Simulation summary

Crystal, Symmetry, System, Functional, Remark, Result, measured
Ta, -, "(111)-oriented film, thickness t ≈ 13 Å", LDA, -, electronic DOS in a window of about ±0.2 eV centered on the Fermi energy 1.234 states/eV per atom, -
rock salt ScP(001), -, thickness t = 10.5 Å, PBEsol, -, electronic DOS in a window of about ±0.2 eV centered on the Fermi energy 0.135 states/eV per atom, -
ordered AlP₀.₅As₀.₅(11-20), P3m1, thickness t = 5.9 Å, PBE, -, mean nearest-neighbour distance 2.378 Å; geometric slab thickness excluding atomic radii 4.497 Å; minimum distance between any two atoms 2.324 Å, -
IrAsI, -, two-dimensional crystal, PBEsol, doubtful, work function 4.69 eV, -
ordered Sn₀.₂₅Ge₀.₇₅, Cc, -, PBEsol, -, cell volume per atom 23.3 Å^3/atom, -
ordered In₀.₅Al₀.₅N(110), I-42d, thickness t = 6.6 Å, PBE0@PBE, -, EA 3.72 eV, -
BaAg₂S₂(11-20), P-3m1, thickness t = 8.6 Å, PBE0@PBE, -, valence band maximum below the vacuum level 5.14 eV, -
PdSb₂(001), Pa-3, thickness t = 6.5 Å, PBEsol, doubtful, electronic DOS in a window of about ±0.2 eV centered on the Fermi energy 0.282 states/eV per atom, -
Fe₂PtPd(110), Pmmm, thickness t = 8.7 Å, revPBE, -, work function 4.73 eV, -
Ir2NiSi6, Immm, "(100) surface, 3.9 Å film", LDA, -, work function 5.02 eV, -
HfMoN₂, P-6, "Zr_Hf (3-fold site), Zr doping level: 16.7%", rSCAN, -, electronic DOS in a window of about ±0.4 eV centered on the Fermi energy 0.198 states/eV per atom, -
Al₂TaNbO₈, Immm, -, SevenNet-0 (machine-learned potential), -, cell volume per atom 10.6 Å^3/atom, -
ScIn₃Te₄(100), I-42m, thickness t = 12.4 Å, MACE-MPA-0 (machine-learned potential), -, surface energy per unit area 0.09 J m-2, -
NaLi3ScNbN4, Pm, -, PET-OMat-S (machine-learned potential), -, formation enthalpy -0.87 eV/atom, -
Fe₂CoNi(110), P4/mmm, thickness t = 8.1 Å, PBE, -, net magnetization 2.00 μB/atom, -
NiCu₂(111), Fm-3m, thickness t = 9.3 Å, SevenNet-l3i5 (machine-learned potential), -, surface energy per unit area 1.07 J m-2, -
TaWMo₂Si₈, Cmm2, -, PET-OMat-S (machine-learned potential), -, bulk modulus 199 GPa, -
PtPd₂Ni, R3m, -, PBEsol, -, spin polarisation near the Fermi level -26.83 %; maximum local spin moment 0.799 Bohr magnetons, -
ZrCuSiP, P4/nmm, "neutral P vacancy, 32-atom cell", LDA, -, electronic DOS in a window of about ±0.4 eV centered on the Fermi energy 0.214 states/eV per atom, -
AgSbSeTe, P3m1, "I_Se, -2% biaxial strain in the (0001) plane, 1/9 doping", SCAN, doubtful: it includes the strain energy of another functional's geometry, energy of substitution 0.29 eV, -
LaPtGe(110), I4₁md, thickness t = 4.6 Å, PBE, -, work function 3.04 eV, -
cubic ReO3, Pm-3m, "Ta substituting for Re, 25% Ta", r²SCAN, -, electronic DOS in a window of about ±0.4 eV centered on the Fermi energy 0.196 states/eV per atom, -
stishovite (SiO₂), -, "(110)-oriented surface, thickness t = 5.9 Å", PBEsol, -, surface energy per unit area 1.06 J m-2, SiO2 (phase not stated): mean surface energy 0.287 J/m²
B₃BiAsSb, P3m1, -, PBEsol, -, cell volume per atom 17.1 Å^3/atom, -
FeAlF5, Immm, "(100) surface, 5.4 Å film", vdW-DF-C09, doubtful: it includes the strain energy of another functional's geometry, surface energy per unit area 1.04 J m-2, -
KSrCO₃F(11-20), P-6m2, thickness t = 13.1 Å, PBE, -, valence band maximum below the vacuum level 5.40 eV, -
MgCd3Zn4O8, R-3m, -, mBJ, -, CBM effective mass 0.29 m₀, -
TiMo, Cmmm, "neutral V_Ti, 32-site supercell", r²SCAN, -, electronic DOS in a window of about ±0.4 eV centered on the Fermi energy 0.973 states/eV per atom, -
C15 ZrV₂, -, -, r2SCAN+rVV10, -, electronic DOS in a window of about ±0.4 eV centered on the Fermi energy 1.907 states/eV per atom, -
ZnBi, Pbca, -, PBE, -, cell volume per atom 28.1 Å^3/atom, ZnBi (P63mc): volume 33.44 Å³/atom (diffraction)
ordered Mg₀.₅Zn₀.₅Se(11-20), R3m, thickness t = 8.2 Å, HSE06, -, EA 3.29 eV, -
CuAl2-type CrSb2, I4/mcm, "(101) surface, 10.8 Å film", PBE, -, mean nearest-neighbour distance 2.753 Å; geometric slab thickness excluding atomic radii 9.262 Å; minimum distance between any two atoms 2.713 Å, -